First-principles data

We ran PET-OMat-S (machine-learned potential) on InAuSb₂ [P3m1] (remark: without LO-TO splitting) and found that its highest zone-center phonon frequency is 162 cm-1.
When zincblende ZnS [F4̄3m] is calculated with DFT (LDA) (remark: without LO-TO splitting), the highest zone-center phonon frequency is 298 cm-1. Experimentally, it has a highest zone-centre phonon of 277 cm⁻¹ (Raman scattering at room temperature).
We ran DFT-r2SCAN on CuPt-ordered In₀.₅Ga₀.₅Sb [R3m] (at p = 1 GPa) (remark: without LO-TO splitting) and found that its highest zone-center phonon frequency is 213 cm-1.
When Nb₃CN₂ [Immm] is calculated with PET-OMat-S (machine-learned potential) (remark: without LO-TO splitting), the highest zone-center phonon frequency is 705 cm-1.